Calculated properties

Compound, Space group, System, Method, Remark, Result, expt.
Mg2Si, Fm-3m, -, r2SCAN+rVV10, -, cell volume per atom 21.0 A^3/atom, volume = 21.22 Å³/atom (diffraction)
InNbO3, R-3, -, r2SCAN+rVV10, no self-trapped carrier was found, energy gain upon hole self-trapping 0.00 eV, -
silver iridium telluride (AgIrTe4), P21/c, "(100)-oriented surface, slab: large", RPBE, -, energy of adsorption of OH (GGA-RPBE) 0.95 eV; energy of adsorption of OOH (GGA-RPBE) 4.20 eV; DFT-RPBE adsorption energy of OH relative to that of OOH -3.255 eV, -
Ti6Cr7, R-3m, -, DFT (r2SCAN), -, average energy of a set of vacancies 2.68 eV, -
zirconium ruthenium boride (ZrRu3B), Pm-3m, "(111)-oriented surface, sites: 2", "RPA, on RPBE's structures", -, CO adsorption energy E_ads calculated within the random-phase approximation (RPA) -2.10 eV, -
calcium cadmium oxide (CaCd7O8), P-6m2, -, "the study of doping limits (r2SCAN, against HSE06's band edges)", -, n-type doping limit below the conduction band minimum -2.01 eV; p-type Fermi level limit above Ev 0.35 eV, -
barium thorium nitride (BaThN2), P63/mmc, -, r2SCAN+rVV10, -, cell volume per atom 19.4 A^3/atom, -
palladium silver sulfide (Pd6Ag2S), Fm-3m, -, DFT (r2SCAN), -, shear modulus G 23 GPa; modulus of elasticity in tension 66 GPa, -
Ba3SnO4, Pmn21, -, "derived from the study of a defect (r2SCAN, against HSE06's band edges), and from the study of self-trapping (r2SCAN, with the carrier's self-interaction removed)", -, energy to replace an electron hole with H⁺ -0.73 eV, -
MnGa2, P-1, -, DFT (r2SCAN), -, compression modulus 73 GPa, -
intermetallic La4Pd3Cu, Pmm2, -, DFT (LDA), -, formation energy per atom -0.60 eV/atom, -
BaCd(SeO3)2, Pnma, -, DFT (r2SCAN), -, formation energy per atom -1.59 eV/atom, -